Within HSE06 defect energies in mass action, aluminum-doped 4H-SiC with a doping concentration of 10^17.8 cm⁻³, annealed at 1200 °C after growth at 1200 °C, an anion share of 1 and a hydrogen pressure of 10^−1 bar (remark: hydrogen from H2 or its compound with the anion, whichever gives it the lower chemical potential; an upper limit) is found to have a log10 of the compensating charge density in cm⁻³ of 12.

Within r2SCAN+rVV10, the (001) surface of CsPdPtS3 [C2/m] is found to have a surface energy γ of 0.24 J m⁻².

Within r²SCAN, monoclinic AlF$_{5}$Zn [C2/c] is found to have a mean atomic volume of 11.2 A^3/atom.

RbTa2AsS2 [P63/mmc, #194] (spin-restricted) was studied in r2SCAN+rVV10, where its mean atomic volume equals 19.5 A^3/atom.

trigonal Br$_{6}$Ca$_{2}$Zn [P$\bar{3}$1m] was studied in vdW-DF3-opt2, where its density equals 3.89 g/cc.

Within r2SCAN+rVV10, the (0001) face of hexagonal AsKS$_{2}$Ta$_{2}$ [P6$_{3}$/mmc] is found to have a work function Φ of 2.49 eV.

Within r2SCAN+rVV10, cubic Au$_{2}$LiSc [Fm$\bar{3}$m] is found to have a formation enthalpy of -0.69 eV per atom.

Measurements on AlNi3 (Pm-3m) find a net moment of 0.0563 μB/atom (at a low temperature). Within r²SCAN, gamma′-AlNi$_{3}$ [Pm$\bar{3}$m] is found to have a magnetization M of 0.23 Bohr magnetons per atom.

Within r2SCAN+rVV10, Hg3PCl3 [R-3m] is found to have a hydrogenic donor ionization energy E$_{D}$ of 14.28 meV, a donor Bohr radius of 24.9 angstrom and a static relative permittivity ε$_{r}$ screening a point charge of 21.2.

Ag3TaS4 [P-43m] was studied in r²SCAN, where its mean atomic volume equals 23.6 A^3/atom.

Within r2SCAN+rVV10, the (311) face of cubic Li$_{2}$PbPt [F$\bar{4}$3m] is found to have a surface energy γ of 1.02 J m⁻².

tetragonal KMo$_{2}$P$_{2}$ [I4/mmm] was studied in PBE, where its magnetization M equals 0.00 Bohr magnetons per atom.

Within PBE, cubic AlLa$_{3}$ [Pm$\bar{3}$m] is found to have a formation enthalpy of -0.18 eV per atom.

rhombohedral La$_{2}$NiO$_{6}$Zn [R$\bar{3}$] was studied in r2SCAN+U, where its computed minimum vertical gap between the valence and conduction bands equals 1.64 eV.

Within r²SCAN, AlSi34BC34N2 [P3m1] is found to have a mean atomic volume of 10.2 A^3/atom.

Within r²SCAN, tetragonal CoCuGe [P4/nmm] is found to have a magnetization M of 0.00 Bohr magnetons per atom.

Within r²SCAN, hexagonal Er$_{2}$INi$_{2}$ [P6$_{3}$/mmc] (remark: 4f moments left out) is found to have a magnetization M of 0.03 Bohr magnetons per atom.

delafossite AgO$_{2}$Sc was studied in r2SCAN+rVV10, where its mean atomic volume equals 13.6 A^3/atom.

The (101) face of AuCd-type IrMo was studied in r²SCAN, where its work function Φ equals 4.42 eV.

Within r²SCAN, rhombohedral CuEuO$_{2}$ [R$\bar{3}$m] (remark: the magnetic order is undecided) is found to have a magnetization M of 1.50 Bohr magnetons per atom.

Pt2HfAl [P63/mmc] was studied in r²SCAN, where its density equals 14.61 g/cc, its energy relative to competing phases equals -67 meV/atom, its cohesive energy equals 6.56 eV per atom and its density of states at the Fermi level equals 0.42 per eV per atom.

Within r2SCAN+rVV10, monoclinic BaCl$_{6}$MgZn [Pc] is found to have a density of 3.16 g/cc, an energy relative to competing phases of 48 meV/atom and a cohesive energy of 3.69 eV per atom.

As measured, Mo2Zr (Fd-3m) has a formation enthalpy of -17.4 kJ/mol, or -0.06011 eV/atom (powder, high-temperature direct synthesis calorimetry). C15 Mo$_{2}$Zr was studied in PBE, where its formation enthalpy equals -0.14 eV per atom.

OFF-framework SiO₂ (4 Ge, Cu sited at Al) was studied in the DFT code (rVV10), where its BE of CO equals 139 kJ mol⁻¹, its BE of N$_{2}$ equals 70.0 kJ mol⁻¹, its BE of CO$_{2}$ equals 45.6 kJ mol⁻¹ and its maximum diameter of a sphere that can diffuse through equals 5.8 angstrom.